DFT results

CoNi2Si6 in I4/mmm, (100) surface, 7.6 Å film / DFT-r2SCAN / electron work function: 5.0 eV
TaW2MoN4 in P3m1, neutral vacancy on the Mo sublattice (V_Mo), supercell size: 32 atoms / DFT-PBEsol / density of states within about 0.4 eV of the Fermi energy: 0.519 states/eV per atom
cubic Rb2Se (1 1 1), film thickness 4.6 Å / r2SCAN+rVV10 / ionisation energy: 3.1 eV
HgMg4Te5 (1 0 0) in I-4, film thickness 20.4 Å / DFT-r2SCAN / CBM depth below vacuum: 3.9 eV
GeBi2Te4 in R-3m, sheet, layer count 2 / rev-vdW-DF2 / CBM depth below vacuum: 4.4 eV
VTiSi2 (0 1 0) in Cmmm, film thickness 4.2 Å / DFT (LDA) / density of states within about 0.2 eV of the Fermi energy: 0.849 states/eV per atom
HfGe2SiO8 in Cmmm, substitutional N impurity at the O site (N_O) (next to 2 Ge and 1 Hf), 12.5% N substitution / DFT-PBE / net spin magnetization integrated over the cell: 1 μB / maximum site-projected spin moment: 0.271 μB
monoclinic NaOH / PBE+D4 / theoretical smallest valence-to-conduction band gap at the same k-point: 3.082 eV
GeSnSTe in Amm2, sheet, layer count 3 / rev-vdW-DF2 / energy of cleavage: 0.5 J m⁻²
Ga2TeS in R3m, sheet, layer count 4 / PBEsol+D3 (remark: doubtful) / CBM depth below vacuum: 5.5 eV
NaLi3Cr2O8 in C2/m / DFT-PBEsol / average volume per atom: 11 Å³ per atom
YbH2 (1 0 0) in Pnma, film thickness 11.3 Å / r2SCAN+rVV10 (remark: doubtful: it includes the strain energy of another functional's geometry) / E_surf: 1.0 J m⁻²
C11b NbSi2 (0 0 1), film thickness 8.2 Å / DFT (LDA) / average nearest-neighbor distance: 2.515 angstrom / film thickness (nucleus to nucleus): 6.257 angstrom / shortest interatomic distance: 2.501 angstrom
Hf2ZrTiN4 in I4/mmm, substitutional C impurity at the N site (C_N) (next to 2 Hf, 2 Ti and 2 Zr), 1 in every 16 substituted / DFT-PBE / density of states within about 0.4 eV of the Fermi energy: 0.346 states/eV per atom
MgHg4S5 in I-4m2, (100) surface, 4.1 Å film / DFT-PBEsol / theoretical smallest valence-to-conduction band gap at the same k-point: 1.353 eV
MgCuP (1 0 0) in Pnma, film thickness 9.7 Å / DFT (LDA) / electron work function: 2.5 eV
SiGe3N4O2 in P1 / SevenNet-0 (machine-learned potential) / polycrystalline transverse sound velocity: 3.852 km s⁻¹ / elastic-constant Debye temperature T_D: 529.5 K
L21 MnAu2Al (1 1 0), film thickness 4.5 Å / PW91 / magnetic moment: 1.2 Bohr magnetons per atom
CaCuP in P63/mmc / DFT-r2SCAN / ΔE_f: -1.0 eV per atom
SrScSn2Si2 (0 1 0) in Amm2, film thickness 8.5 Å / DFT-PBEsol / E_surf: 0.6 J m⁻²
vacancy-ordered double perovskite Cs2TeCl6 in Fm-3m / DFT-PBE / theoretical band gap E_g: 2.7 eV; vs lab value: optical gap = 3.15 eV (powder, 300 K, UV-vis absorption)
InAlO3 in C2/m, neutral vacancy on the Al sublattice (V_Al), relative to the pure elements, supercell of 30 atoms / PET-OMat-S (machine-learned potential) / formation energy: 12.0 eV
HfMoN2 (11-20) in P-6m2, film thickness 7.4 Å / vdW-DF-C09 / density of states within about 0.2 eV of the Fermi energy: 0.669 states/eV per atom
Ti2SiGe (0 1 0) in P-6m2, film thickness 7.0 Å / DFT-PBEsol / theoretical band gap E_g: 0.0 eV